Calculated properties

At the GGA-PBEsol level, delafossite CuRhO2 (R-3m) shows a lattice constant a of 3.071 Å and a c lattice constant of 16.95 Å. Experimentally, CuRhO2 (R-3m) has a = 3.075, c = 17.165 Å (CsCl2I type).
According to HSE06@PBE, the (001) surface of Ruddlesden-Popper Ba2PbO4 (I4/mmm) (13.4 Å film) has a calculated band gap of 2.3 eV. In experiments on bulk Ba2PbO4 (tetragonal, I4/mmm), the band gap is 1.7 eV (powder).
According to GGA-PBEsol, rhombohedral SrZrO2 (R3m) (remark: without LO-TO splitting) has a maximum zone-center phonon frequency (no LO-TO splitting) of 536 1/cm.
According to revPBE, a thin (111)-oriented layer of HfIr3 (approximately 9 Å thick, with Zr on the outermost Hf sites) has a calculated band gap of 0.0 eV.